Calculated properties

* wurtzite CdSe (space group P63mc), -1% biaxial strain in the (10-10) plane: r²SCAN0 calculated Eg 2.49 eV; vs expt.: unstrained CdSe (P63mc): band gap 1.73 eV (bulk)
* Mo7Ag (space group P4/mmm): mBEEF average DOS within approximately ±0.2 eV of the Fermi level 0.829 states/eV per atom
* Ag4CuAu3P4 (space group I-42m): HISS calculated Eg 0.00 eV
* orthorhombic Ca2Mg2Au4AlGa (space group C222), -4.5% biaxial strain parallel to (010): HSE06 mean atomic volume 20.5 Å^3/atom
* Ba2AlTaO6 (space group Fm-3m): r²SCAN+D3(BJ)-ATM (remark: without LO-TO splitting) maximum zone-center phonon frequency (no LO-TO splitting) 789 1/cm
* CaCu2SiSe4 (space group I-42m): r²SCANh mean atomic volume 23.0 Å^3/atom
* trigonal CoPdCu2In (space group P3m1): GGA-PBEsol (remark: not the ground state) net magnetization 0.29 μB/atom
* Fe3MnB2 (space group Fmm2): LDA net magnetization 0.99 μB/atom
* 2H-tungsten diselenide: r²SCAN+rVV10 calculated Eg 1.09 eV; vs expt.: band gap 1.2 eV (2H)
* FeB2 (space group Pnma), at 5 GPa: PBE0 calculated Eg 1.85 eV
* LaCu2BiO2S2 (space group P4mm), on the lattice of LaCu2BiO2Se2: GGA-PBEsol (remark: without LO-TO splitting) maximum zone-center phonon frequency (no LO-TO splitting) 422 1/cm
* tetragonal Al4Si (space group I4/m): r²SCAN phonon-induced electrical resistivity parallel to the basal plane at 300 K 5.186 μΩ cm, phonon contribution to the c-axis resistivity at 300 K 4.957 μΩ cm, electron-phonon coupling strength λ 0.675, electron mean free path (EMFP) at 300 K 11.40 nm
* tetragonal Al2SnTe (space group I-42d): PET-OMAD-S (machine-learned potential) wavenumber of the lowest-lying optical phonon at the Brillouin zone centre (negative if imaginary) 53.21 1/cm
* ZrMoP (space group P-62m): GGA-PBEsol cell parameter a 6.884 Å, c-axis length 3.418 Å, calculated density 7.747 g cm⁻³, mean NN distance 2.565 Å
* tetragonal LuAg2GaS4 (space group I-4): HSE06 calculated Eg 2.75 eV
* rhombohedral Zr3S2Se4 (space group R3), uniaxially strained by +2% along [0001], zero transverse strain: DD-RSH-CAM calculated Eg^dir 1.933 eV
* CoPt2 (space group Immm): optB86b-vdW mean atomic volume 14.0 Å^3/atom
* orthorhombic Ga4PAs3 (space group Amm2): HSEsol calculated Eg^dir 1.568 eV; vs expt.: Ga4PAs3 (alloy, F-43m): band gap 1.72 eV (film, photoluminescence)
* Ba3GeO5 (space group P-43m): HSE06 mean atomic volume 19.1 Å^3/atom
* rhombohedral Cd2Be2S3Se (space group R3m), ε_[1-100] = -1%, uniaxial: sX-LDA calculated Eg 2.17 eV
* LaYRu2Ge2Si4 (space group Amm2): rev-vdW-DF2 (remark: doubtful: it includes the strain energy of another functional's geometry) E_form -0.65 eV atom⁻¹
* beta-hafnium nitride bromide: HSE06+D3(BJ) calculated Eg 2.74 eV
* B2NP (space group P3m1): PET-OMAD-S (machine-learned potential) bulk modulus B 217 GPa
* monoclinic AlYO3 (space group P21/m): GGA-PBEsol (remark: doubtful: two programs disagree under PBEsol) harmonic mean of the directional hole effective masses 1.337 m₀